Task: estimate the GGA-PBEsol result for rhombohedral TiAl2MgO6 in R-3 (remark: without LO-TO splitting).
Answer: highest zone-center phonon frequency 754 cm-1

Q: What does GGA-PBEsol give for high quartz (SiO2)?
A: The energy relative to the C2/c structure is 8.80 meV/atom.

Task: estimate the GGA-PBEsol result for orthorhombic Zn2BeS2Se in Imm2.
Answer: calculated smallest direct gap 2.553 eV

Q: What does GW (G₀W₀@PBEsol) give for trigonal Te in P3121 (-0.5% biaxial strain in the (0001) plane)?
A: The calculated smallest direct gap is 0.408 eV.
As measured, unstrained Te (P3221) has a band gap of 0.33 eV.